{"compound": "Ge7C", "space_group": "No. 215", "system": "(001)-plane biaxial strain: +3%", "method": "SevenNet-l3i5 (machine-learned potential)", "cell volume per atom [Å³ per atom]": 21.4}
{"compound": "Mn2NiS2Se", "space_group": "P3m1", "method": "PET-OMat-S (machine-learned potential)", "cell volume per atom [Å³ per atom]": 15.5}
{"compound": "Pd", "space_group": "Fm-3m", "system": "at 4.5 GPa", "method": "MEAM (force field)", "cell volume per atom [Å³ per atom]": 14.4, "experiment": "Pd (Fm-3m) at ambient pressure: volume = 14.75 Å³/atom (diffraction)"}
{"compound": "Al3CuCo", "space_group": "No. 107", "system": "(001)-plane biaxial strain: +1%", "method": "DFT-PBEsol", "cell volume per atom [Å³ per atom]": 13.0}
{"compound": "Al3Ga3NAs5", "space_group": "No. 6", "method": "PET-MAD-S 1.6 (machine-learned potential)", "cell volume per atom [Å³ per atom]": 20.3}
{"compound": "LiSe", "space_group": "No. 194", "method": "DFT-PBEsol", "cell volume per atom [Å³ per atom]": 18.8}
{"compound": "CrLi2F6", "space_group": "No. 136", "system": "+0.5% [001] uniaxial strain", "method": "DFT-PBEsol", "cell volume per atom [Å³ per atom]": 10.3, "experiment": "unstrained CrLi2F6 (P21/c): volume = 10.38 Å³/atom (diffraction)"}
{"compound": "modified-fluorite RuO2", "method": "DFT (LDA)", "cell volume per atom [Å³ per atom]": 9.2, "experiment": "RuO2 (P42/mnm): volume = 10.45 Å³/atom (diffraction)"}
{"compound": "Ni20FeMn2Be6", "space_group": "No. 225", "method": "DFT-PBE", "cell volume per atom [Å³ per atom]": 10.4}
{"compound": "murdochite-type Ni6MnO8", "space_group": "Fm-3m", "method": "DFT-PBE", "remark": "not the ground state", "cell volume per atom [Å³ per atom]": 9.9, "experiment": "volume = 9.60 Å³/atom (diffraction)"}
{"compound": "PbNbO3", "space_group": "Pm-3m", "system": "-2.4% biaxial strain in the (001) plane", "method": "DFT-PBEsol", "cell volume per atom [Å³ per atom]": 12.8}
{"compound": "ordered Sn0.25Ge0.75S", "space_group": "No. 6", "system": "-1% [100] uniaxial strain", "method": "optB88-vdW", "cell volume per atom [Å³ per atom]": 23.1}